DFT results

Task: estimate the HSE06 hybrid DFT result for Tl$_2$NiCo$_3$F$_{12}$ in C2/m, No. 12.
Answer: theoretical minimum direct band gap 2.38 eV and theoretical E$_g$^SOC 1.64 eV

In experiments on Te0.2Se0.8 (alloy, P3121), the band gap is 1.53 eV (film, transmittance and reflectance).
Q: What does GW (G0W0@r²SCAN) give for TeSe4 in Cc?
A: The theoretical minimum direct band gap is 1.42 eV, the QP weight at the VBM is 0.72, the spectral weight of the quasiparticle peak at the CBM is 0.73, the theoretical E$_g$^SOC is 1.21 eV and the theoretical minimum vertical band gap in the presence of SOC is 1.29 eV.

Task: estimate the HSE06 hybrid DFT result for CrSiAsO in Pmc2$_1$, No. 26.
Answer: theoretical minimum direct band gap 0.26 eV

Task: estimate the HSE06 hybrid DFT result for SrGe$_2$F$_{11}$ in Ima2, No. 46.
Answer: theoretical minimum direct band gap 2.79 eV

Q: What does r²SCAN+rVV10 give for Zr$_3$TeI$_7$ in P3m1, No. 156?
A: The theoretical minimum direct band gap is 1.08 eV and the theoretical E$_g$^SOC is 0.67 eV.

Task: estimate the r2SCAN meta-GGA result for SrGaNpO$_6$ in P$\bar{3}$1c, No. 163.
Answer: theoretical minimum direct band gap 1.31 eV and theoretical E$_g$^SOC 1.07 eV

Q: What does HSE06 hybrid DFT give for Li14Cu2S9 in P-3?
A: The theoretical minimum direct band gap is 0.79 eV.

Q: What does HSE06 hybrid DFT give for YAuSnS3 in Pnma?
A: The theoretical minimum direct band gap is 1.66 eV, the theoretical E$_g$^SOC is 0.83 eV and the theoretical minimum vertical band gap in the presence of SOC is 1.62 eV.

Q: What does HSE06 hybrid DFT give for Cs$_4$P$_2$Se$_6$·4H$_2$O in Pnnm, No. 58?
A: The theoretical minimum direct band gap is 2.75 eV and the theoretical E$_g$^SOC is 2.72 eV.

Q: What does r2SCAN meta-GGA give for SrZrV$_2$O$_8$ in P$\bar{3}$m1, No. 164?
A: The theoretical minimum direct band gap is 3.44 eV.

Q: What does HSE06 hybrid DFT give for Cs$_2$MoBr$_5$Cl in Fmm2, No. 42?
A: The theoretical minimum direct band gap is 1.32 eV.

Q: What does HSE06 hybrid DFT give for Sr$_2$ZnReO$_6$ in I4/m, No. 87?
A: The theoretical minimum direct band gap is 0.80 eV.

Q: What does r2SCAN meta-GGA give for SrAg$_5$F$_8$ in I$\bar{4}$m2, No. 119?
A: The theoretical minimum direct band gap is 0.22 eV.

Q: What does HSE06 hybrid DFT give for Ca$_2$MgSe$_3$ in Immm, No. 71?
A: The theoretical minimum direct band gap is 3.38 eV, the theoretical E$_g$^SOC is 3.10 eV and the theoretical minimum vertical band gap in the presence of SOC is 3.25 eV.

Q: What does HSE06 hybrid DFT give for PmTeCl in P4/nmm, No. 129 (remark: 4f levels left out)?
A: The theoretical minimum direct band gap is 1.01 eV, the theoretical E$_g$^SOC is 0.70 eV and the theoretical minimum vertical band gap in the presence of SOC is 0.70 eV.

Q: What does HSE06 hybrid DFT give for Ba2Np3Se8 in C2/m?
A: The theoretical minimum direct band gap is 1.96 eV.

Task: estimate the HSE06 hybrid DFT result for ErNd2Se6Tl3 in No. 12 (remark: 4f levels left out).
Answer: theoretical minimum direct band gap 2.19 eV, theoretical E$_g$^SOC 1.59 eV and theoretical minimum vertical band gap in the presence of SOC 2.04 eV

Task: estimate the HSE06 hybrid DFT result for Cs$_2$Li$_2$PuS$_4$ in C2/m, No. 12.
Answer: theoretical minimum direct band gap 2.09 eV

Task: estimate the HSE06 hybrid DFT result for Cs$_2$Si$_2$Se$_5$ in C2/c, No. 15.
Answer: theoretical minimum direct band gap 3.54 eV and theoretical E$_g$^SOC 3.52 eV

Q: What does HSE06 hybrid DFT give for AgCrHfS$_4$ in Imma, No. 74?
A: The theoretical minimum direct band gap is 1.63 eV and the theoretical E$_g$^SOC is 1.62 eV.

Q: What does GW (G0W0@r²SCAN) give for CdZn$_2$Te$_3$ in Cc, No. 9?
A: The theoretical minimum direct band gap is 2.22 eV, the QP weight at the VBM is 0.78, the spectral weight of the quasiparticle peak at the CBM is 0.80, the theoretical E$_g$^SOC is 1.96 eV and the theoretical minimum vertical band gap in the presence of SOC is 1.96 eV.

Q: What does r²SCAN+rVV10 give for LiBeGaCl$_4$ in P2$_1$/m, No. 11?
A: The theoretical minimum direct band gap is 4.58 eV.

Task: estimate the HSE06 hybrid DFT result for NaSn(BF4)F2 in P1.
Answer: theoretical minimum direct band gap 6.28 eV, theoretical E$_g$^SOC 5.61 eV and theoretical minimum vertical band gap in the presence of SOC 6.21 eV

Task: estimate the r²SCAN+rVV10 result for C5H4LiNO3S in P-1.
Answer: theoretical minimum direct band gap 4.37 eV